Calculated properties

MgSnC2N4 (C2/m) by PET-OMAD-S (machine-learned potential) → ΔH_f -0.24 eV per atom
BaSrTi2O6 (BST50) (P4/mmm) by r2SCAN → computed minimum direct band gap 2.477 eV; vs observed: BaSrTi2O6 (alloy, Pm-3m): smallest direct gap 3.96 eV (film, optical transmittance)
Li2TaNbO6 (R-3), under biaxial strain of +2% in the (0001) plane, other dimensions fixed by PBE (remark: doubtful: it includes the strain energy of another functional's geometry) → total energy per atom referenced to zero strain -3.973 meV/atom
WMoS3Se (P3m1) by HSE06 → computed VBM–CBM gap 1.21 eV
CdZn2O3 (P3m1) by RPBE → ΔH_f -1.14 eV per atom
PbCl2 (lead chloride) (P4_2/mnm) by GW (G0W0 from LDA) → computed minimum direct band gap 4.742 eV; vs observed: PbCl2 (orthorhombic, Pnma): band gap 4.88 eV (298 K)
zinc-blende aluminum phosphide by r2SCAN → bulk modulus 91 GPa; vs observed: bulk modulus 95 GPa
Pb4S3Se (Cmmm), +3% biaxial strain in the (001) plane by PBE → a 8.831 Å, b-axis length 12.49 Å, lattice parameter c 4.196 Å, crystallographic density D_x 7.206 g cm⁻³, average nearest-neighbor distance 3.034 Å, shortest bond length from Se to its first coordination sphere 3.091 Å
Ge5Si3 (R3m) by LDA → computed minimum direct band gap 0.651 eV
TiZr2Al (R-3m), under uniaxial strain of -1.6% in the [11-20] direction by PBE → DOS near E_F (about ±0.4 eV) 1.013 states/eV per atom, largest local spin magnetic moment μ_spin 1.212 μB, total energy per atom referenced to zero strain 0.708 meV/atom, σ (uniaxial, tension positive) -0.633 GPa
HfNbSe2Te2, sheet by WC (remark: doubtful: it includes the strain energy of another functional's geometry) → ΔH_f -0.79 eV per atom
SrTiO3 (I4/mcm), on the lattice of SrZrO3 by PBE → computed minimum direct band gap 1.511 eV; vs observed: unstrained SrTiO3 (I4/mcm): band gap 3.2 eV (single crystal, 4.2 K, spectroscopic ellipsometry)